DFT results

When silica (R$\bar{3}$c, no. 167) (compare: structure) is calculated with DFT (LDA), the volume in LDA is 11.49 Å³ per atom and the formation energy in LDA is -3.098 eV per atom. Measurements on SiO2 (P3221) find a volume of 13.03 Å³/atom (diffraction). Measurements on SiO2 (tridymite) find a formation enthalpy of -217.1 kcal/mol.

We ran DFT (LDA) on C$_{14}$H$_{3}$F$_{4}$ (P$\bar{6}$, no. 174) (compare: mixture) and found that its volume in LDA is 9.39 Å³ per atom and its formation energy in LDA is -0.587 eV per atom.

When the Na-Li-Sn compound NaLi$_{2}$Sn (Fm$\bar{3}$m, no. 225) (compare: mixture) is calculated with DFT (LDA), the volume in LDA is 18.92 Å³ per atom and the formation energy in LDA is -0.350 eV per atom.

When cubic BiPd2Sm (Fm-3m) (compare: mixture) is calculated with DFT (LDA) (remark: 4f levels left out), the volume in LDA is 19.87 Å³ per atom and the formation energy in LDA is -0.732 eV per atom.